Simulation summary

AuTl<sub>2</sub> (I4/mcm) by WC+SOC => near-Fermi-level density of states (DOS, window half-width ≈ 0.4 eV) 0.455 states/eV per atom
HfSSe (P2<sub>1</sub>/m), sheet, 2 layers by HSE06@PBE => calculated minimum direct band gap 1.679 eV
GaIn<sub>2</sub>Sb<sub>3</sub> (Imm2) by r2SCAN => a-axis length 4.535 Å, b-axis length 13.60 Å, lattice constant c 6.419 Å, D<sub>calc</sub> 5.574 g cm⁻³, ⟨d<sub>NN</sub>⟩ 2.720 Å, shortest nearest-neighbor distance 2.659 Å
AlIn<sub>4</sub>P<sub>4</sub>Sb (Cm), (010) facet, 4.2 Å film by PBE => E<sub>surf</sub> 0.4 J m⁻²
Te (C2) by r2SCAN+D3(BJ) => a-axis length 7.760 Å, b-axis length 4.482 Å, lattice constant c 5.931 Å, D<sub>calc</sub> 6.163 g cm⁻³, ⟨d<sub>NN</sub>⟩ 2.843 Å, average nearest-neighbor distance around Te (CN = 2) 2.844 Å [measured: Te (rhombic (as listed), metallic): density 6.25 g/cm³]
GaInN<sub>2</sub> (Cm) by HSE06@PBE => calculated E<sub>gap</sub> 1.5 eV [measured: In0.5Ga0.5N (alloy, wurtzite, P63mc): band gap 1.75 eV (film, 295 K, optical absorption)]
ferroelectric LiNbO<sub>3</sub> (R3c), (11-20) facet, 5.1 Å film by HSE06@PBE => VBM depth below vacuum 7.5 eV
γ-AlTi, (110) facet, 14.0 Å film by PBEsol => vacuum work function 4.1 eV
AlIn<sub>3</sub>N<sub>10</sub>Sc<sub>6</sub> (Amm2) by PET-OMat-S (machine-learned potential) => ω<sub>max</sub>(Γ) of the simulation cell 640.2 cm-1, ΔH<sub>mix</sub> relative to Sc<sub>3</sub>In<sub>2</sub>N<sub>5</sub> (I4/mmm) and Sc<sub>3</sub>Al<sub>2</sub>N<sub>5</sub> (I4/mmm) 11.55 meV atom⁻¹
AsHg<sub>3</sub>ISSe<sub>3</sub> (P6<sub>3</sub>mc), sheet, 1 layer by PBE+D3(BJ) => electron effective mass 0.40 m₀
Ge<sub>3</sub>N<sub>8</sub>Sn<sub>3</sub> (C2), Sb dopant on a Ge site (site 1 of 2), 1 in 6 by PBEsol => substitutional energy 2.5 eV
Ga<sub>2</sub>SeTe (P-3m1), sheet, 2 layers by HSE06@PBE (remark: doubtful) => VBM depth below vacuum 5.8 eV
Li<sub>2</sub>Te, (111) film, about 11 Å thick, with Na for the outermost Li by SCAN => conduction band minimum below the vacuum level 0.8 eV
Ge<sub>9</sub>Si<sub>6</sub>Sn (P3m1), neutral Si vacancy (site 5 of 6), 48-atom cell by PBE => average outward displacement of the defect's nearest neighbors -0.288 Å, largest atomic shift in the host crystal 0.573 Å
SnSiO4 (P21), P substituting for O (site 7 of 8), 1 in 16 by PBE => substitutional energy 4.6 eV
cubic NiO, (001) facet, 8.4 Å film by PBE (remark: not the ground state) => ⟨d<sub>NN</sub>⟩ 2.082 Å, distance between the top and bottom atomic planes of the slab 6.347 Å, shortest nearest-neighbor distance 2.074 Å
Bi<sub>3</sub>SeTe<sub>2</sub> (P3m1), neutral Te vacancy (site 4 of 4), 36-atom cell by PBE+D4 => calculated electronic gap between occupied and empty levels 0.127 eV
tetragonal HfO<sub>2</sub>, (100) facet, 3.6 Å film by r2SCAN+D3(BJ)-ATM => calculated E<sub>gap</sub> 4.5 eV [measured: HfO2 (phase not stated): band gap 5.6 eV (approximate, gate dielectric)]
Zr3PtSe8, sheet by HSE06@PBE => conduction band minimum below the vacuum level 4.7 eV
AlGaMn<sub>2</sub> (Pmmm), (110) facet, 8.7 Å film by PBE => magnetic moment per atom 1.3 Bohr magnetons per atom
Pt2Bi3Sb (R-3) by PET-MAD-S 1.6 (machine-learned potential) => E<sub>form</sub> -0.3 eV atom⁻¹
AsGaInSb (R3m), (11-20) facet, 8.8 Å film by PBE+D3(BJ) => conduction band minimum below the vacuum level 3.9 eV
C<sub>2</sub>TaV (R-3m), (11-20) facet, 4.6 Å film by r2SCAN => vacuum work function 4.1 eV
Al<sub>6</sub>BGaP<sub>8</sub> (P1) by r2SCAN => harmonic average of the effective mass of holes over crystal directions 0.350 m₀, ΔH<sub>mix</sub> relative to GaAl<sub>3</sub>P<sub>4</sub> (Cc) and BAl<sub>3</sub>P<sub>4</sub> (Cc) 5.289 meV atom⁻¹
Ba<sub>4</sub>O<sub>9</sub>Ta<sub>2</sub> (P6<sub>3</sub>/m), neutral Ba vacancy (site 3 of 3), 30-atom cell by HSE06 => calculated max. energy gap near E<sub>F</sub> 4.782 eV, calculated electronic gap between occupied and empty levels 0.828 eV, total spin magnetic moment of the cell 2 μB, highest spin magnetic moment among all atomic sites 0.271 μB
MgNi (Pm-3m) by WC => near-Fermi-level density of states (DOS, window half-width ≈ 0.4 eV) 0.482 states/eV per atom
Pt2S3Te, sheet by PBE+D3(BJ) (remark: doubtful) => conduction band minimum below the vacuum level 4.8 eV
PbSnTe<sub>2</sub> (Pmma), In dopant on a Pb site, 12.5% In by PBE => near-Fermi-level density of states (DOS, window half-width ≈ 0.4 eV) 0.164 states/eV per atom
Ag<sub>2</sub>O<sub>2</sub>Pd (Immm), (100) facet, 9.2 Å film by PBE+D2 (remark: doubtful: it includes the strain energy of another functional's geometry) => E<sub>surf</sub> 1.6 J m⁻²
stage-1 C<sub>6</sub>Li, (10-10) facet, 7.5 Å film by PBEsol => ⟨d<sub>NN</sub>⟩ 1.485 Å, distance between the top and bottom atomic planes of the slab 6.102 Å, shortest nearest-neighbor distance 1.292 Å
orthorhombic BaCaSr2Zr4O12 (Imm2) by PBEsol => E<sub>form</sub> -3.3 eV atom⁻¹
CuPt-ordered AsGa<sub>2</sub>Sb by PBE (remark: doubtful) => near-Fermi-level density of states (DOS, window half-width ≈ 0.2 eV) 0.023 states/eV per atom